With PBE, we obtain for Mg₂GeHgO₄ [R3m, no. 160] a density of states within about 0.2 eV of the Fermi level of 0.184 states/eV per atom.

With rVV10, we obtain for Co2NiIn [I4/mmm] (-1.2% biaxial strain in the (001) plane) a density of states within about 0.2 eV of the Fermi level of 1.331 states/eV per atom, a mean Fermi velocity of 2.256 10⁵ m/s, a spin polarisation near the Fermi level of -72.95 %, a largest spin moment on one atom of 1.473 μB, an energy relative to the unstrained cell of 2.210 meV/atom and a mean in-plane stress, positive in tension of -2.256 GPa.

With LDA, we obtain for Cr [Im-3m] (remark: doubtful) a density of states within about 0.2 eV of the Fermi level of 0.678 states/eV per atom, a mean Fermi velocity of 5.659 10⁵ m/s, a shear modulus (Hill average) of 137.1 GPa, a Young's modulus (Hill average) of 359.0 GPa, an elastic constant C11 of 585.5 GPa and an elastic constant C12 of 178.1 GPa. Experiment gives it a shear modulus of 115 GPa (handbook value), a Young's modulus of 279 GPa (bcc), a C11 of 350 GPa (bcc) and a C12 of 66 GPa (single crystal).

With PBE, we obtain for Ta₂AuCu [Pmmm, no. 47] a density of states within about 0.2 eV of the Fermi level of 0.775 states/eV per atom and a mean Fermi velocity of 4.590 10⁵ m/s.